- LiCaCuAl [F-43m]: DFT-PBE volume 19 Å³/atom
- Zn2CrGe2 [Imm2]: DFT-PBEsol volume 16 Å³/atom
- Cu3 Pd3 Si2 [Pmmm, orthorhombic]: BLYP volume 14 Å³/atom
- full-Heusler FeCo2Si: DFT-PBEsol volume 11 Å³/atom
- Cr2 Se3 [R-3, rhombohedral], uniaxially strained by +2.25% along [0001]: SevenNet-0 (machine-learned potential) volume 21 Å³/atom; vs experiment: unstrained Cr2 Se3 (R-3): volume = 19.49 Å³/atom (diffraction)
- willemite-II Si3N4 [I-43d]: MACE-MPA-0 (machine-learned potential) volume 10 Å³/atom; vs experiment: Si3N4 (P63/m): volume = 10.39 Å³/atom (200 K, diffraction)
- wurtzite ZnTe [P63mc], +1% biaxial strain in the (0001) plane: DFT-PBE volume 30 Å³/atom; vs experiment: unstrained ZnTe (P63mc): volume = 27.59 Å³/atom (diffraction)
- wurtzite CuI [P63mc], +1.6% uniaxial strain along [0001]: MACE-MPA-0+D3(BJ) (machine-learned potential) volume 27 Å³/atom; vs experiment: unstrained CuI (P63mc): volume = 28.51 Å³/atom (diffraction)
- WMoO6 [Cmcm], Cmcm order with 67% unlike pairs: PET-OMat-S (machine-learned potential) volume 14 Å³/atom
- Nd2Ir2O7 [Fd-3m]: DFT-PBE volume 13 Å³/atom
- ZrGe3O8 [P2/m]: MACE-MPA-0 (machine-learned potential) volume 11 Å³/atom
- Ni2 O1 S1 [R-3m, rhombohedral]: PET-OMat-S (machine-learned potential) volume 12 Å³/atom
- Ir1 Pd1 Pt2 Si4 [Pm, monoclinic], (001) biaxial strain, ε = +1%: DFT (r2SCAN) volume 15 Å³/atom
- InGaSe3 [P63/mmc]: DFT-PBEsol volume 25 Å³/atom
- ordered Ta0.8Nb0.2C [R-3m, rhombohedral], (0001) biaxial strain, ε = -1%: PET-MAD-S 1.6 (machine-learned potential) volume 11 Å³/atom
- LaTiPb [P63/mmc]: MACE-MPA-0 (machine-learned potential) volume 26 Å³/atom
- Ga5AlAs5Sb [P3m1]: PET-OMat-S (machine-learned potential) volume 25 Å³/atom
- Fe1 Mn1 Ni1 Pt1 [Cmmm, orthorhombic], 1.5 GPa: PET-OMat-S (machine-learned potential) volume 12 Å³/atom
- Hg2 Li1 Si2 [P4/mbm, tetragonal]: PW91 volume 20 Å³/atom
- ordered HgSe0.8Te0.2 [I-4m2, tetragonal]: r²SCAN+rVV10 volume 30 Å³/atom
- SnGeO2S2 [Cmmm], at 12 GPa: MACE-MPA-0 (machine-learned potential) volume 14 Å³/atom
- Cd1 Fe1 Se2 [Cm, monoclinic]: DFT-PBEsol volume 24 Å³/atom
- La1 Mg2 O2 P1 [I4/mmm, tetragonal]: SevenNet-l3i5 (machine-learned potential) volume 17 Å³/atom
- NiCu2Zn [P4/mmm]: DFT-PBEsol volume 11 Å³/atom; vs experiment: volume = 12.01 Å³/atom (diffraction)